Computed values

Crystal; Symmetry; Method; Remark; Atomic volume [A^3/atom]; experiment
MgO; -; MACE-MPA-0 (machine-learned potential); -; 9.6; volume 9.35 Å³/atom (300 K, diffraction)
graphite (C); P63/mmc; DFT (LDA); -; 8.5; volume 8.82 Å³/atom (diffraction)
ordered Mg0.5Zn0.5O; Cmmm; DFT-r2SCAN; -; 12.3; -
TiSiN2O; Cc; DFT-PBEsol; -; 14.1; -
ordered MoS0.5Se1.5; Cm; PET-MAD-S 1.6+D3(BJ) (machine-learned potential); -; 20.0; -
zinc blende TaC; -; MACE-MPA-0 (machine-learned potential); -; 13.8; TaC (Fm-3m): volume 11.04 Å³/atom (diffraction)
wurtzite ZnS; P63mc; Stillinger-Weber (force field); -; 19.7; volume 19.81 Å³/atom (diffraction)
ordered Ga0.5Al0.5Sb0.75As0.25; Cm; DFT-PBE; -; 28.4; -
Na2LiRh3O6; C2/m; DFT-r2SCAN; -; 10.3; -
Sr4BiSb; I4mm; SevenNet-0 (machine-learned potential); -; 39.1; -
CuSi2P3; P3m1; PET-MAD-S 1.6 (machine-learned potential); -; 17.8; -
Mo3CrN4; P-6m2; DFT-PBE; doubtful; 9.6; -
2H-PbI2; P-3m1; CHGNet 0.3.0+D3(BJ) (machine-learned potential); doubtful: it relaxed to a cell whose proportions differ from the given one's by over 8%; 41.9; volume 41.79 Å³/atom (diffraction)
ordered Hf0.5Ti0.5Br4; P2; PBE+D3(BJ); -; 30.8; -
Sn3PbSe4; Pm-3m; DFT-PBEsol; -; 26.7; -
SnGe2; C2/m; PET-OMat-S (machine-learned potential); -; 27.9; -
HfSeTe; P2/m; PET-OMAD-S+D3(BJ) (machine-learned potential); -; 24.7; -
omega-phase Zr; -; SevenNet-0 (machine-learned potential); -; 23.2; Zr (Im-3m): volume 23.72 Å³/atom (diffraction)
Te; C2; PET-MAD-S 1.6 (machine-learned potential); -; 36.5; Te (P3221): volume 33.77 Å³/atom (diffraction)
layered hexagonal AlN; P6_3/mmc; r2SCAN+D3(BJ); -; 9.6; AlN (P63mc): volume 10.43 Å³/atom (diffraction)
TiCrAlC; P-3m1; MACE-MPA-0 (machine-learned potential); -; 12.4; -
Pb4SSe2Te; C2/m; DFT-PBEsol; -; 28.8; -
Ta5NbN3; Cm; DFT-r2SCAN; -; 13.3; -
ordered Hf0.5Ti0.5O2; Pmc2_1; SevenNet-0 (machine-learned potential); doubtful; 19.0; -
ordered Ta0.5Nb0.5C; C2/m; PET-OMAD-S (machine-learned potential); -; 11.0; -
Ag3TeS3Cl; R3m; AM05; -; 24.8; -
ordered NiGe0.5Si0.5; P2_1/m; MACE-MPA-0 (machine-learned potential); -; 12.9; -
ordered Al0.25In0.5Ga0.25Te0.75Se0.25; Immm; DFT-PBEsol; -; 25.8; -
α-cristobalite SiO2; P43212; BKS (force field); -; 13.2; volume 14.11 Å³/atom (10 K, diffraction)
zinc blende HfC; -; DFT-PBE; -; 16.1; -
Fe3Ni2; C2/m; DFT-PBE; -; 11.4; -
La2SO6; C2/c; PET-OMAD-S (machine-learned potential); -; 14.4; -